Computed values

| Compound | Space group | Case | Functional | V/N [A^3/atom] | experimental value |
|---|---|---|---|---|---|
| rhombohedral YInN2 | R-3m | - | DFT (LDA) | 13.0 | - |
| tetragonal Cu6PdRhN2 | P4/mmm | 2/2 superlattice | MACE-MPA-0 (machine-learned potential) | 11.6 | - |
| MgGeO3 | Cm | - | SevenNet-l3i5 (machine-learned potential) | 11.3 | MgGeO3 (C2/c): volume = 10.88 Å³/atom (293 K, diffraction) |
| Ni4GeSi3 | Pm | - | DFT (PBE) | 12.6 | - |